First-principles data

Experiment gives Fe2C (ε) a saturation moment per atom of 1.15 μB. Fe2C [I4/mcm] was studied in r2SCAN+rVV10, where its magnetic moment equals 1.45 μB/atom.

Within MS-PBEl, MgZn2CdTe4 [Pm] is found to have an electron effective mass of 0.11 m_e.

Experimentally, Cd0.5Zn0.5S0.5Se0.5 (wurtzite, P63mc) has a band gap of 2.43 eV (film, 300 K, optical transmission). Within r2SCAN+D3(BJ)-ATM, CdZnSSe [P3m1] is found to have a calculated smallest direct gap of 1.362 eV.

Within PBEsol, rhombohedral AuSr2P [R-3m] is found to have a volume of 30.1 Å³/atom.

rhombohedral SbAlF6 [R-3] was studied in r²SCAN, where its density equals 4.029 g/cm³, its mean distance to the nearest neighbour equals 1.861 Å, its lattice constant c equals 13.99 Å and its mean distance from the Sb site to its 6 nearest neighbours equals 2.213 Å.

rhombohedral Ba2TlRbCl6 [R3] was studied in r²SCAN, where its bulk modulus equals 17 GPa.

Within HSE06, monoclinic SnPbSr2O6 [P21/c] (at 8 GPa) is found to have a longest distance from Sn to its first shell of neighbours of 2.040 Å and a change in volume of -4.798 %.

tetragonal Hg5SSe4 [I-4] was studied in HISS, where its calculated band gap equals 0.22 eV.

Within BEEF-vdW, monoclinic MoW2C2Si [Cm] (remark: doubtful: it includes the strain energy of another functional's geometry) is found to have a formation energy of 0.14 eV/atom.

Within PBEsol, tetragonal InAsS4 [I-4] (remark: doubtful) is found to have a hole mass (harmonic mean over directions) of 0.892 m_e.

Within LDA, tetragonal VZnAgO4 [I-4] (-0.8% biaxial strain in the (100) plane) is found to have an energy relative to the unstrained cell of 0.396 meV/atom and a mean in-plane stress, positive in tension of -0.552 GPa.

Li2SnGeSe3S [Cm] (+1.6% biaxial strain in the (100) plane) was studied in r²SCAN, where its lowest optical phonon at the zone centre (negative if imaginary) equals 38.04 cm⁻¹, its mean electronic relative permittivity equals 7.275 and its long-wavelength refractive index (mean over directions) equals 2.697.

In the lab, unstrained C (diamond, Fd-3m) shows a highest zone-centre phonon of 1332 cm⁻¹ (single crystal, T2g, Raman). C [Fd-3m] (+1.12% shear strain between [001] and [110]) was studied in GFN1-xTB (tight binding) (remark: without LO-TO splitting), where its highest zone-center phonon equals 1331 cm-1.

rhombohedral CaSrS2O8 [R-3] was studied in SevenNet-0 (machine-learned potential), where its lowest optical phonon at the zone centre (negative if imaginary) equals 44.59 cm⁻¹.

Nb4InZnC2 [P-6m2] was studied in r²SCAN, where its volume equals 15.2 Å³/atom.

trigonal Bi6Ga5In [P3m1] (-2% biaxial strain in the (0001) plane) was studied in PBEsol, where its lowest optical phonon at the zone centre (negative if imaginary) equals 17.62 cm⁻¹.

Within HISS, tetragonal YCuTe2 [I-42d] is found to have a volume of 33.7 Å³/atom.

tetragonal Zn4BaSi3 [P4/mmm] was studied in PBEsol, where its lowest optical phonon at the zone centre (negative if imaginary) equals 52.35 cm⁻¹, its resistivity from phonons at 300 K (in the basal plane) equals 23.15 μΩ cm, its resistivity from phonons at 300 K (along c) equals 30.03 μΩ cm, its electron-phonon coupling constant λ equals 0.333 and its electrons' mean free path at 300 K equals 10.23 nm.

In experiments on unstrained Cu (Fm-3m), the band gap is 0 eV (a metal, no gap). fcc Cu (+2% uniaxial strain along [001]) was studied in AM05, where its calculated band gap equals 0.00 eV.

trigonal ZrV3S5Te3 [P3m1] (on the lattice of Hf3ZrS5Te3) was studied in r²SCAN, where its density of states within about 0.4 eV of the Fermi level equals 0.606 states/eV per atom, its spin polarisation near the Fermi level equals 71.67 % and its largest spin moment on one atom equals 1.623 μB.

InGaAl2O6 [R-3] (-1% uniaxial strain along [0001]) was studied in r²SCAN, where its lowest optical phonon at the zone centre (negative if imaginary) equals 125.8 cm⁻¹, its mean lattice thermal conductivity at 300 K equals 9.340 W/(m K), its lattice thermal conductivity across the c axis at 300 K equals 10.24 W/(m K), its lattice thermal conductivity along the c axis at 300 K equals 7.543 W/(m K) and its mean lattice thermal conductivity at 300 K with a single isotope of each element equals 9.357 W/(m K).

tetragonal Be2Ta3 [P4/mbm] was studied in r²SCAN (remark: doubtful: it includes the strain energy of another functional's geometry), where its formation energy equals -0.20 eV/atom.

Within r2SCAN+D3(BJ)-ATM, trigonal Sr2RaSe3 [P-3m1] is found to have a formation energy of -2.34 eV/atom.

Within HSE06, tetragonal GaCa3N3 [P4/mmm] is found to have a volume of 16.4 Å³/atom.